{"formula": "orthorhombic MgSiN₂ (1 0 0) surface", "xc": "DFT (LDA)", "ionization potential [eV]": 5.06}
{"formula": "Li₁₈Cd₁₁Sn₉AsHS₃₉", "sg": "P1, No. 1", "case": "neutral cadmium vacancy (V_Cd)", "xc": "DFT (r2SCAN)", "change in net magnetic moment per vacancy [μB]": 0.00}
{"formula": "MgGaAlON₂", "sg": "Cmc2₁, No. 36", "xc": "a search for surface states (r2SCAN)", "calculated energy range of the band gap covered by surface states [eV]": 0.26, "calculated in-gap extent of occupied surface states above the bulk VBM [eV]": 0.00, "calculated extension of empty surface states into the gap from the conduction band edge [eV]": 0.26}
{"formula": "AuAs₁₁S₁₂Br₁₂", "sg": "P1, No. 1", "xc": "HSE06+D3", "D_calc [g/cm^3]": 4.47}
{"formula": "cesium silver uranium selenide CsAgUSe₃", "sg": "Cmcm, No. 63", "xc": "r2SCAN+rVV10", "remark": "the magnetic order is undecided", "magnetization M [μB per atom]": 0.33}
{"formula": "A15 Zr₃Au", "xc": "LAK", "ΔE_f [eV atom⁻¹]": -0.30}
{"formula": "lithium calcium oxide Li₄CaO₃", "sg": "R3̄m, No. 166", "xc": "DFT (r2SCAN)", "ΔE_f [eV atom⁻¹]": -2.28}
{"formula": "tantalum nickel ruthenium carbide Ta₄NiRuC", "sg": "F4̄3m, No. 216", "xc": "DFT (r2SCAN)", "volume per atom [Å3/atom]": 14.5}
{"formula": "silver aluminum fluoride AgAl₇F₂₄", "sg": "P1̄, No. 2", "case": "spin-paired calculation", "xc": "r2SCAN0", "ΔE_f [eV atom⁻¹]": -3.58}
{"formula": "tantalum carbide Ta₂C", "sg": "Pbcn, No. 60", "expt.": "Ta2C (P-3m1): formation enthalpy -51 kcal/mol (298 K)", "xc": "DFT (r2SCAN)", "ΔE_f [eV atom⁻¹]": -0.65}
{"formula": "titanium nitride TiN", "expt.": "volume 9.49 Å³/atom (diffraction)", "xc": "DFT (LDA)", "volume per atom [Å3/atom]": 9.1}
{"formula": "LiCrSiO₄", "sg": "Pnma, No. 62", "xc": "r2SCAN+U", "calculated min. direct gap [eV]": 3.01}
{"formula": "CuF3", "sg": "R-3c", "xc": "DFT (r2SCAN)", "highest magnetic moment on any atom [μB]": 1.13, "saturation magnetisation μ_0M_s [T]": 0.00, "energy of the lowest non-ferromagnetic order relative to the ferromagnetic state [meV per magnetic atom]": -156}
{"formula": "yttrium tungsten oxide Y₅W₂O₁₂", "sg": "C2/m, No. 12", "xc": "r2SCAN+U", "D_calc [g/cm^3]": 6.63, "ΔE vs. competing phases [meV per atom]": 26}
{"formula": "Y₈Rh₃Pd₂₁ intermetallic", "sg": "P6̄m2, No. 187", "xc": "DFT (r2SCAN)", "D_calc [g/cm^3]": 9.87, "ΔE vs. competing phases [meV per atom]": 38, "crystal binding energy relative to isolated atoms [eV atom⁻¹]": 5.04, "N(E_F) [per eV per atom]": 0.48}
{"formula": "cesium magnesium antimonide CsMgSb", "sg": "P4/nmm, No. 129", "xc": "hybrid DFT (HSE06)", "calculated bandgap [eV]": 1.34}